Task: estimate the DFT (LDA) result for AsI3 (R-3, rhombohedral) (at 4 GPa).
Answer: frequency of the lowest Γ-point optical mode (negative values denote imaginary frequencies) 53.55 cm^-1

In experiments on InN (F-43m), the highest zone-centre phonon is 457 cm⁻¹ (film, Raman scattering).
Task: estimate the GFN1-xTB (tight binding) result for InN (F-43m, cubic) (+2% uniaxial strain along [111], other dimensions held) (remark: without LO-TO splitting).
Answer: ω_max(Γ) 416 cm^-1

Q: What does DFT-PBE give for In2GaAlO6 (P-6m2, hexagonal)?
A: The directionally averaged hole effective mass (harmonic mean) is 1.786 m₀.

Q: What does DFT-PBEsol give for Zn2Hg2Se3Te (Pm) (+1.2% uniaxial strain along [100])?
A: The a is 7.090 Å, the lattice parameter b is 4.191 Å, the c-axis length is 7.248 Å, the crystallographic density D_x is 6.911 g/cm^3, the average distance from each atom to its closest neighbor is 2.547 Å and the minimum first-shell coordination distance d_min of Te is 2.625 Å.

Q: What does DFT-PBE give for Cs2Se (Fdd2, orthorhombic) (remark: doubtful: it includes the strain energy of another functional's geometry)?
A: The heat of formation is -0.99 eV per atom.

Task: estimate the MACE-MPA-0 (machine-learned potential) result for TiTaVSi6 (P2, monoclinic).
Answer: atomic volume 13.8 Å^3/atom

Q: What does DFT-PBE give for hexagonal close-packed Mg?
A: The density of electronic states g(E) within roughly 0.2 eV on either side of the Fermi level is 0.371 states/eV per atom and the average v_F is 10.61 10⁵ m/s.

Task: estimate the DFT-PBEsol result for NaYS2 (R-3m, rhombohedral).
Answer: frequency of the lowest Γ-point optical mode (negative values denote imaginary frequencies) 127.7 cm^-1, one-third of the trace of the high-frequency dielectric tensor 5.387, long-wavelength refractive index n_∞ averaged over polarisation directions 2.321 and birefringence n_∥ − n_⊥ relative to the optic axis -0.312